ZnCd2Se2Te (P3m1), neutral Zn-on-Te antisite, 24-atom cell by r²SCAN → average outward displacement of the defect's nearest neighbors 0.046 angstrom, maximum host-atom displacement 0.443 angstrom
Sc4C3N (Pm-3m) by PBEsol → compression modulus 174 GPa
NiSi2 (Fm-3m), (111) surface, 12.4 Å film by PBEsol → surface energy 1.20 J/m2
CaSO4 (F-43m), (110) surface, 6.0 Å film by HSE06@PBE → ionization potential 8.76 eV
monoclinic Si2 Ti1 Zr1 (Pm) by SCAN (remark: doubtful: the average over energy may be far from the value at the Fermi level itself, and can even change the other way) → density of electronic states g(E) within roughly 0.4 eV on either side of the Fermi level 0.339 states/eV per atom
alpha-NaFeO2-type SrHfN2 (R-3m), (11-20) surface, 6.6 Å film by LDA → surface energy 1.70 J/m2
tetragonal WSi<sub>2</sub> (I4/mmm), (110) surface, 6.8 Å thick film by PBEsol → vacuum work function 4.43 eV [lab value: WSi2 (I4/mmm): work function = 4.62 eV]
trigonal C1 Cr3 N3 Ta1 (P3m1), (11-20) surface, 6.9 Å thick film by PBEsol (remark: doubtful) → vacuum work function 4.11 eV
Cd1 Te1, thin (110)-oriented layer, approx. thickness 9 Å, Se instead of the outermost Te by r²SCAN → conduction band minimum below the vacuum level 4.13 eV
Al1 Ga5 S1 Se5, atomically thin sheet by PBEsol → mean nearest-neighbour (NN) spacing 2.414 angstrom, distance between the outermost atomic planes 4.862 angstrom, cell parameter a 6.439 angstrom, lattice parameter b 11.16 angstrom, mean Al–neighbor distance (4 nearest neighbors) 2.420 angstrom, mean Ga–neighbor distance (4 nearest neighbors) 2.456 angstrom
trigonal Nb1 S1 Se3 W1 (P3m1), As on the Se site (site 1 of 3), on 1 of 12 sublattice sites by PBE+D3(BJ) → density of electronic states g(E) within roughly 0.4 eV on either side of the Fermi level 0.441 states/eV per atom
monoclinic Sb3 Sc1 Se2 Te4 (Pm) by PBE+D3(BJ) → mean layer spacing 9.779 angstrom
rhombohedral S1 Te1 Zn2 (R3m), (11-20) surface, 6.2 Å thick film by PBE → ionization potential 5.55 eV
orthorhombic Co1 Ni1 Si2 (Pmc2<sub>1</sub>), (010) surface, 11.5 Å thick film by rev-vdW-DF2 → density of electronic states g(E) within roughly 0.2 eV on either side of the Fermi level 0.491 states/eV per atom
triclinic Ge3 Si8 Sn1 (P1) by r²SCAN (remark: doubtful: it includes the strain energy of another functional's geometry) → GeSi<sub>2</sub>–SnSi<sub>2</sub> mixing energy (C2/m endmembers as reference) 9.809 meV per atom
gamma-Ni by PBEsol → second-order elastic constant C<sub>44</sub> 150.7 GPa, maximum atom-resolved spin moment 0.674 μB, Poisson's ratio from the Hill-averaged bulk and shear moduli 0.293, speed of sound (longitudinal, polycrystalline) 6.341 km s⁻¹, polycrystalline shear wave velocity 3.429 km s⁻¹, θ<sub>D</sub>^el 522.3 K [lab value: C44 = 122 GPa (fcc, single crystal), ordered moment = 0.62 μB (for Ni, neutron scattering), Poisson's ratio = 0.312 (fcc), longitudinal speed of sound = 5.63 km/s (polycrystal, 293 K), transverse speed of sound = 2.972 km/s (commercially pure), Debye temperature = 450 K (calorimetric, low-temperature limit)]